First-principles data

Experimentally, CdSe (P63mc) has a volume of 28.05 Å³/atom (diffraction). rSCAN gives rock salt CdSe a volume of 22.9 Å³ per atom.